DFT results

A15 Nb3Ge in Pm-3n, No. 223 / r²SCAN+SOC / volume 17.1 Å³/atom [experiment: volume = 17.25 Å³/atom (diffraction)]
KHS in R3m, No. 160 / r²SCAN+SOC / volume 23.1 Å³/atom
yttrium scandium indium nitride (Y2ScInN4) in Cmmm, No. 65 / rVV10 / volume 13.8 Å³/atom
beryllium telluride (BeTe) in F-43m, No. 216 / DFT (PBEsol) / volume 22.0 Å³/atom
GaAlNAs in R3m, No. 160 / DFT-LDA / volume 15.8 Å³/atom
intermetallic MgYAuCu in F-43m, No. 216 / DFT (PBEsol) / volume 18.9 Å³/atom
silver tin gallium fluoride (AgSnGaF6) in P3, No. 143, (0001) in-plane biaxial strain of -1.5% / BEEF-vdW / volume 15.6 Å³/atom
ZrRhP in F-43m / PBEsol+SOC / volume 17.3 Å³/atom
Sn2TiS2Se4 in P-3m1, +1.5% biaxial strain in the (0001) plane / MACE-MPA-0+D3(BJ) (machine-learned potential) / volume 23.7 Å³/atom
MgBiO3 in R-3, -2% biaxial strain in the (10-10) plane / HISS / volume 12.8 Å³/atom
Sn3Si6C in Imm2, No. 44, (001) in-plane biaxial strain of +1% / HSE12s / volume 21.8 Å³/atom
calcium indium gallium nitride (Ca2InGaN2) in P4mm, No. 99, pressure: 6 GPa / vdW-DF3-opt1 / volume 15.7 Å³/atom
vanadium titanium silicide (VTiSi) in P4/nmm, No. 129 / DFT (PBEsol) / volume 14.0 Å³/atom
lanthanum lutetium indium fluoride (LaLuInF7) in Amm2, No. 38 / r²SCAN+rVV10 / volume 18.0 Å³/atom
Li2ZnSiSe2S2 in C2, No. 5 / HSE06 hybrid DFT / volume 21.1 Å³/atom
chalcopyrite CdGeAs2 / rSCAN / volume 25.2 Å³/atom
Zr2Ni2Sn in Cmmm / HISS / volume 17.3 Å³/atom [experiment: Zr2Ni2Sn (P4/mbm): volume = 17.05 Å³/atom (diffraction)]
In3Ga2P2Sb3 in C2 / r2SCAN meta-GGA / volume 28.6 Å³/atom
lithium oxide (LiO8) in C2, No. 5 / r2SCAN meta-GGA / volume 10.1 Å³/atom
Cd2SSe in I41/amd, No. 141, (001) in-plane biaxial strain of -1.5% / CHGNet 0.3.0 (machine-learned potential) / volume 22.4 Å³/atom
cubic CsCdCl3 / DFT-LDA / volume 27.0 Å³/atom [experiment: volume = 28.12 Å³/atom (diffraction)]
Zn3Se2Te in P3m1, No. 156 / DFT (PBEsol) / volume 24.2 Å³/atom
Sr2Zn4AlInSi2 in C2 / r2SCAN meta-GGA / volume 20.4 Å³/atom
intermetallic Mg2ScCu3 in P4/mmm, No. 123 / DFT (PBEsol) / volume 15.6 Å³/atom
intermetallic RuPd in R-3m, No. 166 / r2SCAN meta-GGA / volume 14.1 Å³/atom
Pt2Se3Te in P3m1, No. 156, uniaxial strain ε = +2% along [1-100] / r²SCAN+D3(BJ) / volume 21.7 Å³/atom
Mg4SSe3 in Pm-3m, No. 221, uniaxial strain ε = -1.6% along [110] / PET-OMAD-S (machine-learned potential) / volume 19.4 Å³/atom
RbIBr2 in P63/mmc / HSE06 hybrid DFT / volume 55.7 Å³/atom
MgAl2Se4 in I-42m, +1.5% biaxial strain in the (001) plane / DFT (PBEsol) / volume 25.1 Å³/atom
Zn2Cd2SeTe3 in Amm2 / DFT (PBEsol) / volume 29.4 Å³/atom
yttrium titanium germanide (YTiGe) in P4/nmm, No. 129 / HSE06 hybrid DFT / volume 20.9 Å³/atom [experiment: volume = 20.85 Å³/atom (diffraction)]
sodium manganese antimonide (NaMnSb) in P4/nmm, No. 129, uniaxial strain ε = -1% along [100] / MACE-MPA-0 (machine-learned potential) / volume 26.4 Å³/atom